{"compound": "SiO₂", "space_group": "P6₂22", "method": "LDA", "V/N [Å3/atom]": 13.5, "measured": "volume = 13.23 Å³/atom (diffraction)"}